crystal	space group	case	experiment	functional	volume [Å³ per atom]
tetragonal yttrium dicarbide	I4/mmm, tetragonal	uniaxially strained by -2% along [001]	unstrained YC2 (I4/mmm): volume 13.95 Å³/atom (diffraction)	PW91	13.7
cubic BAs	F-43m	-	volume 13.63 Å³/atom (diffraction)	RPBE+D3	13.9
IrRhAl$_{2}$	P4/mmm, tetragonal	-	-	GGA-PBEsol	13.3
NbZn$_{2}$	Fd-3m, cubic	-	NbZn2 (P63/mmc): volume 15.02 Å³/atom (diffraction)	PET-MAD-S 1.6 (machine-learned potential)	14.8
half-Heusler ScPdSb	-	under 6 GPa pressure	-	optB88-vdW	20.7
rutile-type ruthenium(IV) oxide	-	-	volume 10.45 Å³/atom (diffraction)	GGA-PBE	10.6
cubic Laves phase SrPd2	Fd-3m	-	volume 19.77 Å³/atom (diffraction)	GGA-PBE	20.6
SrZn$_{5}$	P6/mmm, hexagonal	-	SrZn5 (Pnma): volume 19.59 Å³/atom (diffraction)	GGA-PBEsol	17.8
Nowotny–Juza lithium zinc nitride	-	biaxial ε$_{∥}$ = +1.5%, (111) plane	unstrained LiZnN (F-43m): volume 9.67 Å³/atom (diffraction)	PET-OMAD-S+D3(BJ) (machine-learned potential)	9.4
C54-titanium disilicide	-	uniaxially strained by -0.75% along [010]	unstrained TiSi2 (Fddd): volume 14.14 Å³/atom (diffraction)	r²SCAN	13.9
Al	Fm-3m	+1.6% biaxial strain in the (111) plane	unstrained Al (Fm-3m): volume 16.41 Å³/atom (diffraction)	SevenNet-l3i5 (machine-learned potential)	16.7
HfO$_{2}$ (hafnia)	P3$_{2}$21, trigonal	-	HfO2 (P21/c): volume 11.53 Å³/atom (diffraction)	LDA	23.4
CuY	Pm-3m	-	-	AM05	20.2
LuAuGe	P6$_{3}$mc, hexagonal	-	volume 19.68 Å³/atom (diffraction)	MACE-MPA-0 (machine-learned potential)	20.2
cubic aluminum arsenide	-	-	volume 22.67 Å³/atom (diffraction)	GGA-PBEsol	23.0
hexagonal close-packed lanthanum	-	under 4 GPa pressure	La (Fm-3m) at ambient pressure: volume 37.13 Å³/atom (diffraction)	MACE-MPA-0 (machine-learned potential)	32.7
2H-silicon carbide	-	uniaxially strained by -1.2% along [0001]	unstrained SiC (P63mc): volume 10.34 Å³/atom (diffraction)	GFN1-xTB (tight binding)	11.2
TiSi$_{2}$C$_{3}$	I-4m2, tetragonal	biaxial ε$_{∥}$ = -1%, (001) plane	-	PET-OMAD-S (machine-learned potential)	11.1
orthorhombic silicon disulfide	-	uniaxially strained by +3.6% along [100]	unstrained SiS2 (Ibam): volume 24.65 Å³/atom (diffraction)	PBE+D3(BJ)	23.8
ordered Si$_{0.5}$Ge$_{0.5}$	P-3m1, trigonal	uniaxially strained by +3.6% along [0001]	-	Tersoff (force field)	21.8
zincblende cadmium sulphide	F-43m, cubic	under 8 GPa pressure	CdS (F-43m) at ambient pressure: volume 24.81 Å³/atom (diffraction)	GGA-PBE	23.3
hexagonal titanium diboride	-	biaxial ε$_{∥}$ = -1%, (0001) plane	unstrained TiB2 (P6/mmm): volume 8.55 Å³/atom (diffraction)	GGA-PBEsol	8.2
ordered Ga$_{0.5}$Al$_{0.5}$P	P3m1, trigonal	-	-	GFN1-xTB (tight binding)	21.9
TaAl	P4/mmm, tetragonal	-	-	GGA-PBE	16.8